{"compound": "LiErS₂", "space_group": "P6₃mc", "method": "rev-vdW-DF2", "formation energy [eV atom⁻¹]": -1.94}
{"compound": "Cs₅CoCl₆F₂", "space_group": "P4/mmm", "method": "r²SCAN", "maximum atomic magnetic moment μ_max [Bohr magnetons]": 2.98, "μ_0M [T]": 0.00}
{"compound": "VFeSi", "space_group": "Pnma", "method": "r²SCAN", "magnetic moment per atom [μB/atom]": 0.00}
{"compound": "Mn₂HgSb₂", "space_group": "I4/mmm", "method": "r²SCAN", "average volume per atom [Å3/atom]": 35.5}
{"compound": "Co₃Ni₇Si₂", "space_group": "P3̄m1", "method": "r²SCAN", "maximum atomic magnetic moment μ_max [Bohr magnetons]": 1.79, "μ_0M [T]": 0.00, "absolute value of the spin polarization at E_F [%]": 0.0, "magnetic energy difference ΔE = E_other − E_FM (lowest-energy other order) [meV per magnetic atom]": -3}
{"compound": "PH₂Cl", "space_group": "P2₁/c", "method": "r2SCAN+D4", "mass per unit volume [g cm⁻³]": 1.67, "decomposition energy ΔE_d (compound minus competing phases) [meV/atom]": 96}
{"compound": "LaPtSb", "space_group": "P6₃mc", "method": "PBE", "formation energy [eV atom⁻¹]": -1.18}
{"compound": "Rb2CoCl4", "space_group": "Pnma", "method": "r2SCAN+U+rVV10", "mass per unit volume [g cm⁻³]": 3.01, "decomposition energy ΔE_d (compound minus competing phases) [meV/atom]": 0}
{"compound": "(101̄4) TlBO₃ surface", "space_group": "R3̄c", "system": "against: water", "method": "r²SCAN", "E_vac − E_VBM (semilocal DFT) [eV]": 7.20, "semi-local DFT electron affinity (EA) [eV]": 5.92}
{"compound": "SbB₃O₆", "space_group": "C2", "method": "PBE", "average volume per atom [Å3/atom]": 41.2}
{"compound": "BaB₂Se₄", "space_group": "I4/m", "method": "HSE06", "calculated minimum direct band gap [eV]": 3.28}
{"compound": "PbNbS₃", "space_group": "Pma2", "method": "r²SCAN", "average volume per atom [Å3/atom]": 23.5}
{"compound": "GaAl₃As₄", "space_group": "P4̄m2", "method": "r2SCAN+rVV10", "mass per unit volume [g cm⁻³]": 4.12, "decomposition energy ΔE_d (compound minus competing phases) [meV/atom]": 2, "E_coh per atom [eV atom⁻¹]": 3.88}
{"compound": "K₂NiAs₂", "space_group": "Cmcm", "method": "r²SCAN", "magnetic moment per atom [μB/atom]": 0.00}
{"compound": "CsCl-type GdRh", "lab value": "GdRh (phase not stated): saturation moment per atom = 3.3 μB (4.2 K)", "method": "r²SCAN", "maximum atomic magnetic moment μ_max [Bohr magnetons]": 7.08, "μ_0M [T]": 1.98, "absolute value of the spin polarization at E_F [%]": 1}
{"compound": "Ba4As2O", "space_group": "Cmce", "method": "r2SCANh", "magnetic moment per atom [μB/atom]": 0.00}
{"compound": "strontium lutetium oxide", "space_group": "Fd3̄m", "method": "HSE06", "calculated E_g [eV]": 4.89}
{"compound": "Cs3LiF4", "space_group": "C2/m", "method": "r²SCAN", "average volume per atom [Å3/atom]": 22.2}
{"compound": "LiBeOF", "space_group": "P3̄m1", "method": "r²SCAN", "mass per unit volume [g cm⁻³]": 2.87, "decomposition energy ΔE_d (compound minus competing phases) [meV/atom]": 98, "E_coh per atom [eV atom⁻¹]": 5.25}
{"compound": "KAu₄Sn₂", "space_group": "I4/mcm", "method": "PBE", "formation energy [eV atom⁻¹]": -0.25}
{"compound": "Ni₂Pd₄As₃", "space_group": "Amm2", "method": "r²SCAN", "shear modulus [GPa]": 22, "Young's modulus (Y) [GPa]": 63}
{"compound": "CsTl₄BrF₄", "space_group": "Cmmm", "method": "r2SCAN+rVV10", "average volume per atom [Å3/atom]": 24.6}
{"compound": "dipotassium sodium hexafluoroaluminate", "space_group": "Fm3̄m", "lab value": "volume = 13.36 Å³/atom (diffraction)", "method": "r2SCAN+rVV10", "average volume per atom [Å3/atom]": 13.0}
{"compound": "Yb₂Pt", "space_group": "Fddd", "method": "PBE", "magnetic moment per atom [μB/atom]": 0.00}
{"compound": "scandium vanadate", "space_group": "P2/c", "lab value": "ScVO4 (I41/amd): volume = 11.79 Å³/atom (296 K, diffraction)", "method": "r²SCAN", "average volume per atom [Å3/atom]": 10.2}
{"compound": "beta-lithium phosphate", "lab value": "volume = 9.72 Å³/atom (diffraction)", "method": "PBE", "average volume per atom [Å3/atom]": 10.0}
{"compound": "NaPtGe", "space_group": "I-42m", "method": "r²SCAN", "calculated E_g [eV]": 0.00}
{"compound": "TaNiSi", "space_group": "P6̄2m", "method": "r²SCAN", "formation energy [eV atom⁻¹]": -0.61}
{"compound": "Ca₅Sb₄", "space_group": "Cmce", "method": "r2SCAN+rVV10", "magnetic moment per atom [μB/atom]": 0.00}
{"compound": "Fe₂ZrBr₁₀", "space_group": "C2/m", "method": "r2SCAN+rVV10", "average volume per atom [Å3/atom]": 28.7}
{"compound": "TaCo₃Si₂", "space_group": "P6/mmm", "method": "r²SCAN", "mass per unit volume [g cm⁻³]": 9.60, "decomposition energy ΔE_d (compound minus competing phases) [meV/atom]": 185, "E_coh per atom [eV atom⁻¹]": 5.57, "DOS at the Fermi level [per eV per atom]": 0.62}
{"compound": "tetragonal ZrOS", "space_group": "P4/nmm", "method": "HSE06", "bulk modulus calculated with the HSE06 hybrid functional [GPa]": 186, "modulus of rigidity from HSE06 [GPa]": 99, "E (HSE06) [GPa]": 251}